Simulation summary

Compound, Space group, System, Theory, Volume [Å³/atom], expt.
CaAg, Cmcm, +0.5% (001) biaxial strain, r2SCAN, 27, unstrained CaAg (Cmcm): volume 27.22 Å³/atom (diffraction)
Nb2AlC MAX phase, -, -0.8% (11-20) biaxial strain, PBEsol, 14, -
rhombohedral LaGaO3, -, initial structure: R3c, vdW-DF-cx, 12, volume 11.91 Å³/atom (diffraction)
Cd4S2SeTe, Cm, -, PBEsol, 28, -